| Crystal | Space group | Case | Theory | Remark | Result | observed |
|---|---|---|---|---|---|---|
| Li10Zn4O9 | P42/nmc, No. 137 | (001) in-plane biaxial strain of +1.5%, no out-of-plane cell relaxation | DD-RSH-CAM | - | computed smallest direct gap 6.024 eV | - |
| PtCu2Al | P4/mmm, No. 123 | - | HSE | - | computed band gap 0.00 eV | - |
| α-AlH3 | - | pressurized to 20 GPa | GGA-PBEsol | - | computed band gap 2.51 eV | AlH3 (R-3c) at ambient pressure: optical gap 3.72 eV (powder, UV-vis diffuse reflectance absorption edge) |
| AgMnSi | P4/nmm, No. 129 | - | r²SCAN | - | density of states within about 0.2 eV of the Fermi level 0.382 states/eV per atom; spin polarisation near the Fermi level -20.97 %; largest spin moment on one atom 2.578 μB | - |
| Ba2CoAgN2 | Pmmm, No. 47 | - | GGA-PBEsol | - | volume 19.6 Å³/atom | - |
| Ti3SnO8 | P2, No. 3 | -0.75% strain applied along the [100] axis | r²SCAN | - | volume 10.7 Å³/atom | - |
| HfTiGe2O8 | Imm2, No. 44 | (001) in-plane biaxial strain of +0.75% | optB88-vdW | - | computed smallest direct gap 1.567 eV | - |
| CoPt7 | I4/mmm | -0.8% biaxial strain in the (001) plane | r²SCAN | - | density of states within about 0.2 eV of the Fermi level 0.999 states/eV per atom; spin polarisation near the Fermi level -5.93 %; largest spin moment on one atom 2.251 μB | - |
| Li2Ba2AsBi | Pmma, No. 51 | - | HSE | - | density 5.235 g/cm³; mean distance to the nearest neighbour 2.970 Å | - |
| LiTiPb2O6 | R3, No. 146 | - | HSE | - | density of states within about 0.2 eV of the Fermi level 0.183 states/eV per atom | - |
| Nb3Ru4In | R-3m, No. 166 | (0001) in-plane biaxial strain of -0.75% | GGA-PBEsol | - | density of states within about 0.2 eV of the Fermi level 0.991 states/eV per atom; energy relative to the unstrained cell 1.913 meV/atom; mean in-plane stress, positive in tension -2.803 GPa | - |
| CoPt6Sn | P4/mmm, No. 123 | (001) in-plane biaxial strain of +2% | r²SCAN | - | net moment 0.47 μB/atom | - |
| AuCd5 | P21/m, No. 11 | - | PET-OMAD-S (machine-learned potential) | doubtful: it relaxed to a cell whose proportions differ from the given one's by over 8%; without LO-TO splitting | top optical phonon 139 cm-1 | - |
| TiSHCl | R3m, No. 160 | (0001) in-plane biaxial strain of -1.6% | HSE06+D3 | - | computed smallest direct gap 2.473 eV; hole mass (harmonic mean over directions) 0.873 m_e; energy relative to the unstrained cell 6.731 meV/atom; mean in-plane stress, positive in tension -4.268 GPa | - |
| SnWSe4 | C2/m, No. 12 | - | r²SCAN+rVV10 | - | mean distance from the W site to its 6 nearest neighbours 2.548 Å | - |
| Pd6PbSb | P4/mmm | - | GGA-PBEsol | - | volume 16.1 Å³/atom | - |